Calculated properties

| compound | space group | case | theory | result | experiment |
|---|---|---|---|---|---|
| Sr2RuO2S2 | #139 | under biaxial strain of +1.5% in the (110) plane | DFT-PBEsol | unit cell dimension a 4.050 angstrom; lattice parameter c 14.88 angstrom; density 5.067 g cm⁻³; mean nearest-neighbor separation 2.352 angstrom; minimum first-shell distance around Ru 2.025 angstrom; longest center-to-vertex distance in the Ru coordination polyhedron 2.025 angstrom | - |
| SnGeO4 | #14 | under biaxial strain of -1.6% in the (001) plane | DFT-PBEsol | unit cell dimension a 4.829 angstrom; lattice constant b 4.832 angstrom; lattice parameter c 4.993 angstrom; density 7.292 g cm⁻³; mean nearest-neighbor separation 1.909 angstrom; minimum first-shell distance around Ge 1.844 angstrom | - |
| Al2AsSb | P3m1 | +1% uniaxial strain along [0001] | PET-OMat-S+D3(BJ) (machine-learned potential) | volume per atom 26.0 Å3/atom | - |
| Rb2KFeF6 | Fm-3m | - | WC | volume per atom 17.4 Å3/atom | volume 17.44 Å³/atom (293 K, diffraction) |